Computed values

Crystal, Space group, Case, Theory, Result, experiment
strontium lanthanum lead oxide (SrLa₂PbO₆), R3̄, -, mBJ, theoretical minimum direct energy gap 4.090 eV, -
C₆H₂₂Br₄N₂Sn, P1̄, 1 GPa, r2SCAN+D3(BJ), theoretical minimum direct energy gap 4.548 eV, -
ordered CsMg₀.₅Cd₀.₅Sb₀.₇₅P₀.₂₅, Fmm2, 1.5 GPa, PBE0, theoretical minimum direct energy gap 1.670 eV, -
BeZn5S5Se, P3m1, -, hybrid DFT (HSE06), theoretical minimum direct energy gap 2.995 eV; harmonic average of the effective mass of holes over crystal directions 0.451 m_0, -
SrNbNO₂, Ima2, -, optB88-vdW, theoretical minimum direct energy gap 1.581 eV, "SrNbNO2 (alloy, I4/mcm): band gap = 1.9 eV (optical absorption edge)"
C10H4Br2N4S4, P21/c, at 2 GPa, DD-RSH-CAM, theoretical minimum direct energy gap 2.621 eV, -
Sc₂C₃N₆, R3̄c, 10 GPa, hybrid DFT (HSE06), theoretical minimum direct energy gap 4.546 eV, -
yttrium zinc tin oxide (Y₂ZnSnO₆), C2/m, -, DD-RSH-CAM, theoretical minimum direct energy gap 5.674 eV; median optical transition energy 11.61 eV, -
lithium indium carbide (LiInC), P6₃/mmc, -, GW (G₀W₀@PBE), theoretical minimum direct energy gap 0.626 eV, -
BaPbAl4S8, P422, "+3% biaxial strain in the (100) plane, other dimensions held", hybrid DFT (HSE06), theoretical minimum direct energy gap 4.002 eV; elastic strain energy 12.95 meV atom⁻¹; average in-plane stress (σ_xx + σ_yy)/2 (tensile > 0) 2.657 GPa, -
Sr₂HgAsSb, Cmc2₁, "(001) biaxial strain, ε = +0.5%", hybrid DFT (HSE06), theoretical minimum direct energy gap 0.456 eV; elastic strain energy 0.366 meV atom⁻¹; average in-plane stress (σ_xx + σ_yy)/2 (tensile > 0) 0.417 GPa, -
BaSF, C2/m, -, DD-RSH-CAM, theoretical minimum direct energy gap 4.828 eV, band gap = 2.7 eV (optical reflectance)